Benchmark for KCoB4O6F3 (P21/c)

Volume. Calculations give 10.09 Å³/atom with r²SCAN+U. In the lab it is 10.04 Å³/atom (100 K, diffraction).